According to Stillinger-Weber (force field), CdHgSTe in Cm has a bulk modulus of 51 GPa.
At the Stillinger-Weber (force field) level, Hg2SeS in P-4m2 shows a bulk modulus of 59 GPa.
According to PBEsol, monoclinic PbSrBa2F4Cl2I2 in Pm, monoclinic has a bulk modulus of 31 GPa.
According to PBEsol, SnSi in Imm2 has a bulk modulus of 51 GPa.
At the PET-MAD-S 1.6 (machine-learned potential) level, tetragonal Sc4YN5 in I4/m, tetragonal shows a bulk modulus of 180 GPa.
According to PET-OMat-S+D3(BJ) (machine-learned potential), MnBiSbTe4 in R3m has a bulk modulus of 38 GPa.
According to SevenNet-l3i5 (machine-learned potential), MnFeAlGaF10 in Cm has a bulk modulus of 84 GPa.
At the LDA level, monoclinic Pb2Ge2TeSe3 in Cm, monoclinic shows a bulk modulus of 47 GPa.
According to MACE-MPA-0 (machine-learned potential), Sn8Sb4Br3Cl in R-3m has a bulk modulus of 31 GPa.
At the MACE-MPA-0 (machine-learned potential) level, cuprite (cuprous oxide) shows a bulk modulus of 115 GPa. Experiment gives it a bulk modulus of 112 GPa (cuprite, simple cubic, quoted earlier experiment).
At the PBE level, trigonal Ga6PN2As3 in P31m, trigonal shows a bulk modulus of 81 GPa.
At the PBEsol level, tetragonal Pb3CdS2Se2 in I4/mmm, tetragonal shows a bulk modulus of 59 GPa.
According to PBE, rhombohedral zinc germanium nitride in R3m, rhombohedral has a bulk modulus of 145 GPa.
According to PBEsol, monoclinic gadolinium orthogallate in C2/m, monoclinic has a bulk modulus of 144 GPa.
At the PET-OMAD-S (machine-learned potential) level, trigonal Al3GaN3P in P3m1, trigonal shows a bulk modulus of 147 GPa.
According to r2SCAN+rVV10, monoclinic Ga2S3 in Cc has a bulk modulus of 42 GPa. Measurements on it find a bulk modulus of 47 GPa (powder, high-pressure X-ray diffraction).